Computed values

When rhombohedral intermetallic Th2Sn3Bi3 (R-3m, no. 166) (+3% axial strain along [0001] at fixed cross-section) is calculated with r²SCAN, the nearest-neighbor distance averaged over all atoms is 3.435 Å, the shortest Bi–neighbor distance in the first coordination shell is 3.435 Å and the d_max from Bi to its first coordination shell is 3.500 Å. When rhombohedral titanium ruthenium oxide (TiRuO3) (R3c, no. 161) (pressure: 2.5 GPa) is calculated with GLLB-SC, the hole effective mass (harmonic mean over directions) is 1.313 mₑ. When Li4SrSe2I2 (P4/mmm) (-1% uniaxial strain along [110]) is calculated with RPBE, the effective mass of electrons is 0.54 mₑ. When C14 Laves phase NbFe2 (P63/mmc) (-4.5% biaxial strain in the (0001) plane, other dimensions held) is calculated with MEAM (force field), the strain energy per atom is 84.62 meV atom⁻¹ and the average in-plane stress (σxx + σyy)/2 (tensile > 0) is -24.76 GPa. When Na2CuInP2 (P-4m2) is calculated with GGA-PBE, the bulk modulus is 43 GPa. We ran PET-MAD-S 1.6 (machine-learned potential) on trigonal hafnium zirconium titanium nitride (HfZrTiN3) (P3m1, no. 156) (+1.5% equibiaxial strain in (0001)) and found that its strain energy per atom is 5.824 meV atom⁻¹ and its average in-plane stress (σxx + σyy)/2 (tensile > 0) is 5.532 GPa. We ran GGA-PBE on tetragonal titanium tungsten oxide (TiWO5) (I4mm, no. 107) (remark: doubtful) and found that its effective mass of electrons is 0.39 mₑ. When trigonal ordered Ge0.875Sn0.125 (P3m1, no. 156) is calculated with GGA-PBEsol, the crystallographic density Dx is 5.369 g/cm3, the nearest-neighbor distance averaged over all atoms is 2.483 Å, the lattice parameter a is 4.081 Å, the unit cell dimension c is 13.45 Å and the average Sn-site bond length (4 nearest neighbors) is 2.584 Å. When trigonal WNbS2Se2 (P3m1, no. 156) (biaxially strained by +3% in the (0001) plane, cell otherwise fixed) is calculated with PBE+D3(BJ), the nearest-neighbor distance averaged over all atoms is 2.500 Å, the shortest Nb–neighbor distance in the first coordination shell is 2.465 Å and the d_max from Nb to its first coordination shell is 2.604 Å. When 3R-tungsten(IV) sulfide (R3m, no. 160) is calculated with rev-vdW-DF2, the shear modulus (VRH average) is 42.30 GPa, the Young's modulus (Voigt–Reuss–Hill average) is 102.5 GPa, the elastic constant C11 is 244.3 GPa, the elastic constant C12 is 54.68 GPa and the elastic constant C13 is 13.80 GPa. Experimentally, WS2 (P63/mmc) has a Young's modulus of 302.4 GPa (monolayer). When trigonal CrSi4NbN6 (P-3m1, no. 164) is calculated with DFT-LDA, the DOS within ~0.4 eV of EF is 0.365 states/eV per atom, the spin polarization near EF is 38.70 % and the maximum spin magnetic moment on a single atom is 2.987 μ_B. We ran GGA-PBEsol on monoclinic titanium tantalum niobium nitride (TiTa2Nb3N6) (Cm, no. 8) and found that its DOS within ~0.4 eV of EF is 0.354 states/eV per atom. We ran SCAN on w-indium mononitride (remark: doubtful: so small a gap may close between the k-points) and found that its calculated band-gap energy is 0.0 eV. Experimentally, InN (P63mc) has a band gap of 0.67 eV (direct). We ran GW (G0W0@PBE) on Janus SnSSe (P3m1, no. 156) (+1.2% equibiaxial strain in (0001)) and found that its calculated band-gap energy is 1.3 eV. Experiment gives SnSSe (alloy, P-3m1) a band gap of 1.59 eV (nanostructure, diffuse reflectance). When monoclinic intermetallic Mg5In2 (C2/m, no. 12) (+1% equibiaxial strain in (100)) is calculated with GGA-PBEsol, the DOS within ~0.4 eV of EF is 0.365 states/eV per atom and the average in-plane stress (σxx + σyy)/2 (tensile > 0) is 0.719 GPa. We ran GGA-PBEsol on a nanosheet of As (arsenic) and found that its EA is 3.9 eV.